C10H22MgN4O16P4 (P-1)
functional: PET-OMAD-S+D3(BJ) (machine-learned potential)
average volume per atom: 8.8 Å^3/atom
experiment: volume = 9.42 Å³/atom (294 K, diffraction)

Zr3S4Te2 (P3m1)
functional: DFT (LDA)
DOS near E_F (about ±0.2 eV): 0.273 states/eV per atom

C22H18O2 (P-1), at 2 GPa
functional: rVV10
remark: doubtful
effective mass of electrons: 4.89 m_0

CdPb3Se2Te2 (#160)
functional: DFT-r2SCAN
average volume per atom: 30.3 Å^3/atom

Ge2SnSiO8 (#47), -1% [001] uniaxial strain
functional: rigid-ion Morse (force field)
E_strained − E_unstrained: 1.503 meV atom⁻¹
uniaxial stress (tension positive): -5.000 GPa

MnFe2PtNi2 (#12)
functional: DFT (LDA)
DOS near E_F (about ±0.2 eV): 1.233 states/eV per atom
degree of spin polarisation around E_F: 23.54 %
largest local magnetic moment (spin contribution): 2.722 μ_B

Ta2Mo5 (C2/m)
functional: r2SCAN-L
DOS near E_F (about ±0.2 eV): 0.495 states/eV per atom

CaMo2O4 (I41/amd)
functional: DFT-r2SCAN
directional harmonic mean hole mass ⟨1/m_h*⟩⁻¹: 0.855 m_0
largest local magnetic moment (spin contribution): 2.135 μ_B

SrBiSbB2O7 (R3)
functional: RS-DDH
theoretical band gap E_g: 4.26 eV

ZrNbO4 (#166), -1% [0001] uniaxial strain
functional: LAK
DOS near E_F (about ±0.2 eV): 1.020 states/eV per atom

Bi3SbV4O16 (#3), -0.8% (100) biaxial strain
functional: DFT-PBEsol
effective mass of electrons: 1.38 m_0

RuPt4NiGe4 (#38)
functional: DFT (LDA)
theoretical band gap E_g: 0.00 eV

SrLiSn (#187)
functional: MACE-MPA-0 (machine-learned potential)
E_f: -0.53 eV/atom

La2FeTe (#166)
functional: DFT-PBEsol
average volume per atom: 28.3 Å^3/atom

AlB3As4 (#160), +2% [1-100] uniaxial strain
functional: DFT-r2SCAN
E_strained − E_unstrained: 4.249 meV atom⁻¹
uniaxial stress (tension positive): 4.286 GPa

Sr3MoO6 (#14), at a pressure of 6 GPa
functional: SevenNet-0 (machine-learned potential)
average volume per atom: 14.4 Å^3/atom